* Ta₃AsP₂ in P-6m2, (11-20) facet, film thickness 6.6 Å: HISS computed smallest direct gap 0.603 eV
* CaPtAs in Pmc2₁, (1 1 0) facet, film thickness 3.9 Å: HISS computed smallest direct gap 1.191 eV
* Ca₄FeMn₂C₅ in C2/m: PBEsol bulk modulus 80 GPa
* PdZn₃ in I4/mmm, neutral zinc vacancy defect (site 1 of 2), 36 atoms per supercell: r2SCAN+D3(BJ) density of states within about 0.4 eV of the Fermi level 0.251 states/eV per atom
* Hf₄GeC₂P in P-6m2, (11-20) facet, film thickness 5.0 Å: PBEsol density of states within about 0.2 eV of the Fermi level 0.576 states/eV per atom
* Mo2CoNi2Si4 in P-3m1, (11-20) surface, 3.8 Å film: HSE06 work function 4.71 eV
* InVO₄-I: LDA (remark: doubtful: it includes the strain energy of another functional's geometry) formation energy -2.34 eV per atom
* NiAs-type TiSe, molybdenum dopant on a titanium site, 1 of 18 replaced: r²SCAN density of states within about 0.4 eV of the Fermi level 0.692 states/eV per atom
* NpAl₂ in Fd-3m, strontium dopant on a neptunium site, x_Sr = 12.5%: HSE06 density of states within about 0.4 eV of the Fermi level 0.575 states/eV per atom, spin polarisation near the Fermi level 33.99 %, net spin moment of the cell 30.83 μB, largest spin moment on one atom 3.961 μB
* MgTa₄Rh₅ in P4/mmm: r²SCAN formation energy -0.51 eV per atom
* SrCuW₂O₈ in P-1: PBEsol computed widest gap near the Fermi level 1.514 eV
* TaW2CrN4 in P1, neutral W vacancy (site 2 of 2), 32-atom cell: PBEsol density of states within about 0.4 eV of the Fermi level 0.337 states/eV per atom, spin polarisation near the Fermi level -3.18 %, net spin moment of the cell 0.839 μB, largest spin moment on one atom 2.197 μB
* MgRhPdZn in F-43m: PBEsol (remark: without LO-TO splitting) highest zone-center phonon frequency 308 cm⁻¹
* In₂Al₄AsPSb₄ in Cm: PBEsol energy of mixing from InAl2PSb2 and InAl2AsSb2 in the P3m1 structure -0.395 meV/atom
* Ti₄AlN₃ MAX phase, calcium dopant on a titanium site (3-fold site), x_Ca = 12.5%: WC computed gap between filled and empty levels 0.000 eV
* Pt₈Sn in I4/mmm, (0 0 1) facet, film thickness 5.9 Å: PBEsol work function 5.54 eV
* Ba₃BiAsS₈ in P3m1: PBEsol+D3(BJ) (remark: doubtful: the cell and its end members may not have kept one structure) energy of mixing from Ba3As2S8 and Ba3Bi2S8 in the P-3m1 structure 11.09 meV/atom
* SnGe5SeTe5 in Pm: LDA computed widest gap near the Fermi level 0.447 eV, computed gap between filled and empty levels 0.447 eV
* W₄Rh₅Zn in P4/mmm, (1 1 0) facet, film thickness 7.8 Å: HSE06 (remark: doubtful: it includes the strain energy of another functional's geometry) surface energy 3.08 J/m²
* HNiOF in R3m, neutral nickel vacancy defect, 28 atoms per supercell: HSE06 computed widest gap near the Fermi level 3.452 eV, computed gap between filled and empty levels 0.479 eV, net spin moment of the cell 10 μB, largest spin moment on one atom 1.677 μB
* Cd₄Hg₂Se₅Te in Cm: HSE06 computed band gap 0.74 eV
* Zr5Fe4Rh in P4/mmm, (101) surface, 9.3 Å film: r²SCAN net magnetic moment 0.45 μB per atom
* Ti₄Cu₉Ag₃ in Pm-3m: EAM (force field) bulk modulus 107 GPa
* Li₂TeS₃ in P2₁/c, (0 1 0) facet, film thickness 5.7 Å: HSE06 computed smallest direct gap 2.316 eV [measured: bulk Li2TeS3 (P21/c): band gap 1.95 eV (powder, diffuse reflectance)]
* AgCu₂ in I4/mmm: vdW-DF-C09 formation energy 0.09 eV per atom
* HfPd₄Al₃ in R-3m, zirconium dopant on a hafnium site, 1 of 4 replaced: r²SCAN density of states within about 0.4 eV of the Fermi level 0.446 states/eV per atom
* NiAgIn₄ in P4/mmm, neutral nickel on the indium site, 24-atom supercell, elemental reference states: PBEsol (remark: doubtful) formation energy 1.14 eV
* LaYGa₂ in P4/mmm, (1 1 0) facet, film thickness 20.5 Å: PBEsol surface energy 1.06 J/m²
* CrPd₂Au₆ in C2/m, (0 1 0) facet, film thickness 6.0 Å: WC (remark: not the ground state) density of states within about 0.2 eV of the Fermi level 0.467 states/eV per atom, largest spin moment on one atom 4.222 μB
* SrCuCo₂F₈ in Cmmm: PBEsol volume 13.3 Å³ per atom
* SnS in P21/m, Te substituting for S, 1 in 16: r2SCAN+rVV10 computed widest gap near the Fermi level 0.434 eV, computed gap between filled and empty levels 0.434 eV [measured: undoped SnS (Pnma): band gap 1.01 eV (powder, diffuse reflectance spectroscopy)]
* ZrTiWTe₆ in P312: r2SCAN+rVV10 density of states within about 0.4 eV of the Fermi level 0.579 states/eV per atom